{"formula": "CdZn2O3", "sg": "Imm2", "case": "(010) face, 20.4 Å film", "xc": "PBE", "average nearest-neighbor distance ⟨d_NN⟩ [angstrom]": 2.008, "distance between the top and bottom atomic planes of the slab [angstrom]": 18.88, "shortest interatomic distance [angstrom]": 1.879}
{"formula": "cinnabar-type HgTe", "case": "(10-10) face, 9.6 Å film", "xc": "PBE", "computed minimum direct band gap [eV]": 0.751, "experimental value": "bulk HgTe (F-43m): band gap 0 eV (a semimetal, at an unstated temperature)"}